Task: estimate the r2SCAN+D3(BJ) result for WSTe in R3m.
Answer: volume 21.2 Å³ per atom

Task: estimate the PBE+U result for Gd3InO6 in R-3.
Answer: volume 15.5 Å³ per atom

Task: estimate the PBEsol+D3 result for β-silicon nitride (relaxed from P63).
Answer: volume 10.5 Å³ per atom
In the lab, Si3N4 (P63/m) shows a volume of 10.39 Å³/atom (150 K, diffraction).

Task: estimate the PET-OMat-S (machine-learned potential) result for B-tantalum pentoxide in C2/c (2 GPa).
Answer: volume 12.2 Å³ per atom
Experiment gives Ta2O5 (Pmmm) at ambient pressure a volume of 12.73 Å³/atom (diffraction).